[DFT (LDA)] Co4Nb4NiRu (P4/mmm): electronic DOS in a window of about ±0.2 eV centered on the Fermi energy = 1.291 states/eV per atom, near-EF spin polarization = -0.85 %, maximum local spin moment = 0.602 Bohr magnetons
[DFT (r2SCAN)] CsCl-type CoSi (Pm-3m), +1% uniaxial deformation along [111]: electronic DOS in a window of about ±0.2 eV centered on the Fermi energy = 0.438 states/eV per atom, Fermi velocity averaged over the Fermi surface = 2.847 10⁵ m/s, near-EF spin polarization = -59.37 %, maximum local spin moment = 0.976 Bohr magnetons, elastic strain energy = -0.744 meV atom⁻¹, uniaxial stress (+ tensile, − compressive) = 2.596 GPa
[DFT-PBEsol] NaAg2GeSi (I4mm), on the lattice of SrAg2GeSi: electronic DOS in a window of about ±0.2 eV centered on the Fermi energy = 0.440 states/eV per atom
[TM] CrGa (P21): electronic DOS in a window of about ±0.2 eV centered on the Fermi energy = 0.552 states/eV per atom, maximum local spin moment = 2.849 Bohr magnetons
[DFT (r2SCAN)] AlCa4Ni4 (C2/m), biaxially strained by +0.75% in the (010) plane: electronic DOS in a window of about ±0.2 eV centered on the Fermi energy = 0.495 states/eV per atom, elastic strain energy = 0.774 meV atom⁻¹, ⟨σ∥⟩ (tension positive) = 0.762 GPa
[DFT-PBEsol] CoRhTa4 (F-43m) (remark: not the ground state; doubtful): electronic DOS in a window of about ±0.2 eV centered on the Fermi energy = 0.607 states/eV per atom, VRH shear modulus G = 72.93 GPa, Hill Young's modulus EH = 193.3 GPa, C11 = 243.5 GPa, C12 = 155.1 GPa, C44 = 102.0 GPa
[DFT-PBEsol] Hf3Zr3PtSb2 (P-62m), +0.5% biaxial strain in the (11-20) plane: electronic DOS in a window of about ±0.2 eV centered on the Fermi energy = 0.616 states/eV per atom, elastic strain energy = 0.757 meV atom⁻¹, ⟨σ∥⟩ (tension positive) = 1.111 GPa
[vdW-DF-cx] In2B3N3P2 (I-4m2): electronic DOS in a window of about ±0.2 eV centered on the Fermi energy = 0.293 states/eV per atom
[hybrid DFT (HSE06)] GeLaMn (P4/nmm): electronic DOS in a window of about ±0.2 eV centered on the Fermi energy = 0.366 states/eV per atom, near-EF spin polarization = -50.20 %, maximum local spin moment = 3.977 Bohr magnetons [experiment: ordered moment = 2.41 μB (for Mn, 280 K, neutron powder diffraction)]
[HSE06+D3(BJ)] Nb2PtS4Se2 (C2/m), biaxially strained by -2.4% in the (010) plane: electronic DOS in a window of about ±0.2 eV centered on the Fermi energy = 0.126 states/eV per atom
[DFT (LDA)] L10 RhV: electronic DOS in a window of about ±0.2 eV centered on the Fermi energy = 1.063 states/eV per atom, Fermi velocity averaged over the Fermi surface = 4.555 10⁵ m/s
[DFT-PBEsol] LaMgBi2 (I4/mmm) (remark: doubtful): electronic DOS in a window of about ±0.2 eV centered on the Fermi energy = 0.531 states/eV per atom